Calculated properties

At the rev-vdW-DF2 level, YPt<sub>3</sub>Ge (#99) shows a volume of 19.0 Å3/atom.
According to DFT (PBEsol), BeMg7S6Se2 (P3m1) has a volume of 22.3 Å3/atom.
At the MACE-MPA-0 (machine-learned potential) level, Ga<sub>3</sub>B<sub>4</sub>As<sub>4</sub>Sb<sub>3</sub> (#160) shows a volume of 19.3 Å3/atom.
At the r2SCAN meta-GGA level, Al2InAs3 (Cmc21) (-0.75% uniaxial strain along [001]) shows a volume of 24.4 Å3/atom.
According to DFT-LDA, MnGeCl<sub>4</sub> (#12) has a volume of 22.1 Å3/atom.
At the DFT (PBEsol) level, VCu3 (Fm-3m) shows a volume of 11.8 Å3/atom.
At the DFT (PBEsol) level, HgCd<sub>3</sub>S<sub>3</sub>Te (#160) shows a volume of 27.1 Å3/atom.
According to DFT (PBEsol), SnGeC<sub>10</sub> (#156) has a volume of 9.0 Å3/atom.
According to HSE06 hybrid DFT, WMoRuCo<sub>5</sub> (#5) (uniaxial strain ∥ [010]: -1.6%) has a volume of 11.4 Å3/atom.
At the OFR2 level, Sr<sub>2</sub>PdAg (#123) shows a volume of 26.8 Å3/atom.
According to vdW-DF-C09, Pt<sub>5</sub>CuP (#123) (biaxially strained by -0.75% in the (001) plane) has a volume of 14.7 Å3/atom.
According to DFT (PBEsol), Pb<sub>3</sub>Zn<sub>5</sub>S<sub>8</sub> (#156) has a volume of 23.6 Å3/atom.
At the r2SCAN meta-GGA level, AgHF<sub>2</sub> (#194) shows a volume of 14.0 Å3/atom.
According to HSE06 hybrid DFT, MgLa2SiO6 (R-3) (-2.4% biaxial strain in the (0001) plane) has a volume of 10.6 Å3/atom.
At the DFT (PBEsol) level, ScTi<sub>3</sub>N<sub>4</sub> (#194) shows a volume of 9.7 Å3/atom.
In experiments on TiO2 (Pnma), the volume is 11.43 Å³/atom (diffraction). According to DFT (PBEsol), ramsdellite TiO2 (Pnma) has a volume of 11.3 Å3/atom.
According to N12, Sr<sub>2</sub>AuP (#160) has a volume of 30.9 Å3/atom.
At the DFT (PBEsol) level, InCu<sub>2</sub>Sb (#11) shows a volume of 17.7 Å3/atom.
At the vdW-DF3-opt1 level, La2PbI2 (R-3m) (+1% biaxial strain in the (001) plane) shows a volume of 39.8 Å3/atom.
In the lab, unstrained U3Si (I4/mcm) shows a volume of 19.77 Å³/atom (diffraction). At the DFT (PBEsol) level, tetragonal U<sub>3</sub>Si (biaxially strained by +3.6% in the (100) plane) shows a volume of 19.3 Å3/atom.
At the r2SCAN meta-GGA level, IrNi<sub>3</sub>Ge<sub>2</sub>Si<sub>2</sub> (#6) shows a volume of 13.3 Å3/atom.
According to SevenNet-l3i5 (machine-learned potential), Zr<sub>12</sub>AlGaO<sub>2</sub> (#148) has a volume of 20.1 Å3/atom.
Experiment gives YTe (Fm-3m) a volume of 28.57 Å³/atom (diffraction). According to PET-OMAD-S (machine-learned potential), YTe (P63/mmc) has a volume of 28.0 Å3/atom.
At the BEEF-vdW level, Na<sub>3</sub>Ba<sub>3</sub>As<sub>2</sub>Bi (#189) shows a volume of 33.2 Å3/atom.